Calculated properties

DFT-PBEsol gives CaF2 (Fm-3m) (+2.4% biaxial strain in the (001) plane, other dimensions held) a lowest optical phonon at the zone centre (negative if imaginary) of 217.5 cm⁻¹ and a mean electronic relative permittivity of 2.285. When unstrained CaF2 (fluorite, Fm-3m) is measured, the electronic permittivity is 2.06 (above 10^12 Hz).

DFT-PBEsol gives ordered ZnSe$_{0.5}$Te$_{0.5}$ (R3m, No. 160) a lowest optical phonon at the zone centre (negative if imaginary) of 45.16 cm⁻¹.

DFT-PBE predicts that a sheet of carbon (-3% uniaxial strain along the shortest lattice vector) has a lowest optical phonon at the zone centre (negative if imaginary) of 866.8 cm⁻¹.

MACE-MPA-0 (machine-learned potential) predicts that ordered Ta$_{0.5}$Nb$_{0.5}$Ir (P4/mmm, No. 123) (under biaxial strain of +0.8% in the (001) plane) has a lowest optical phonon at the zone centre (negative if imaginary) of 72.00 cm⁻¹.

PET-OMat-S (machine-learned potential) predicts that C$_{8}$Si$_{7}$Zr (P3m1, No. 156) has a lowest optical phonon at the zone centre (negative if imaginary) of 34.86 cm⁻¹.

DFT-PBE predicts that PbCl2-type strontium fluoride has a lowest optical phonon at the zone centre (negative if imaginary) of 52.27 cm⁻¹, a mean electronic relative permittivity of 2.368 and a long-wavelength refractive index (mean over directions) of 1.539. Measurements on SrF2 (Pnma) find a refractive index of 1.482 (PbCl2 type, at 589 nm). Measurements on SrF2 (Fm-3m) find an electronic permittivity of 2.07 (on a single crystal).

GFN1-xTB (tight binding) predicts that AlAs$_{6}$B$_{5}$ (Pm, No. 6) has a lowest optical phonon at the zone centre (negative if imaginary) of -61.52 cm⁻¹.

MACE-MPA-0 (machine-learned potential) predicts that AsNa (P4/mmm, No. 123) has a lowest optical phonon at the zone centre (negative if imaginary) of 111.6 cm⁻¹.

rev-vdW-DF2 predicts that hafnium tetrachloride (P2/c, No. 13) has a lowest optical phonon at the zone centre (negative if imaginary) of 38.39 cm⁻¹.

MACE-MPA-0 (machine-learned potential) predicts that Ag$_{2}$Al$_{6}$Co$_{2}$CuNi (Pmm2, No. 25) has a lowest optical phonon at the zone centre (negative if imaginary) of 37.73 cm⁻¹.

DFT-PBE gives AlGaN$_{5}$Sc$_{3}$ (Imm2, No. 44) (under biaxial strain of +2.25% in the (010) plane) a lowest optical phonon at the zone centre (negative if imaginary) of 90.24 cm⁻¹.

DFT-PBEsol predicts that InAlPAs (R3m) has a lowest optical phonon at the zone centre (negative if imaginary) of 60.23 cm⁻¹.

MACE-MPA-0 (machine-learned potential) gives a sheet of CrFO a lowest optical phonon at the zone centre (negative if imaginary) of 132.8 cm⁻¹.

rigid-ion Morse (force field) predicts that rutile GeO2 (P42/mnm) (at 6 GPa) has a lowest optical phonon at the zone centre (negative if imaginary) of 224.6 cm⁻¹.

DFT (LDA) gives Sc$_{2}$SeTe$_{2}$ (R$\bar{3}$m, No. 166) a lowest optical phonon at the zone centre (negative if imaginary) of 60.18 cm⁻¹.

DFT-PBEsol gives As$_{2}$B$_{2}$GaP (P3m1, No. 156) a lowest optical phonon at the zone centre (negative if imaginary) of 75.54 cm⁻¹.

DFT-r2SCAN gives Th2BiN2 (I4/mmm) (at 1 GPa) a lowest optical phonon at the zone centre (negative if imaginary) of 54.63 cm⁻¹.

BLYP predicts that ordered Ge$_{0.5}$Si$_{0.5}$C (R3m, No. 160) has a lowest optical phonon at the zone centre (negative if imaginary) of 210.2 cm⁻¹.

PBE+D3(BJ) gives ordered W$_{0.5}$Mo$_{0.5}$S$_{2}$ (P$\bar{6}$m2, No. 187) (under 2 GPa) a lowest optical phonon at the zone centre (negative if imaginary) of 39.38 cm⁻¹, a mean electronic relative permittivity of 12.69 and a long-wavelength refractive index (mean over directions) of 3.562.

DFT-PBE predicts that AlO$_{6}$SbSr$_{2}$ (Fm$\bar{3}$m, No. 225) has a lowest optical phonon at the zone centre (negative if imaginary) of -90.17 cm⁻¹, a mean electronic relative permittivity of 4.000, a long-wavelength refractive index (mean over directions) of 2.000 and a birefringence (extraordinary less ordinary index) of 0.000.

DFT-PBE predicts that C$_{2}$K$_{2}$Pd (P$\bar{3}$m1, No. 164) (under uniaxial strain of +2.4% in the [0001] direction) has a lowest optical phonon at the zone centre (negative if imaginary) of 53.47 cm⁻¹.

Stillinger-Weber (force field) predicts that ordered ZnS$_{0.5}$Te$_{0.5}$ (P$\bar{4}$m2, No. 115) (-2.25% equibiaxial strain in (110), other strain components zero) has a lowest optical phonon at the zone centre (negative if imaginary) of 121.2 cm⁻¹.

SevenNet-l3i5 (machine-learned potential) predicts that barium monosilicide (Cmcm, No. 63) (under 0.5 GPa) has a lowest optical phonon at the zone centre (negative if imaginary) of 60.88 cm⁻¹.

CHGNet 0.3.0 (machine-learned potential) gives zinc-blende AlAs (F-43m) (+0.5% biaxial strain in the (001) plane) a lowest optical phonon at the zone centre (negative if imaginary) of 175.9 cm⁻¹.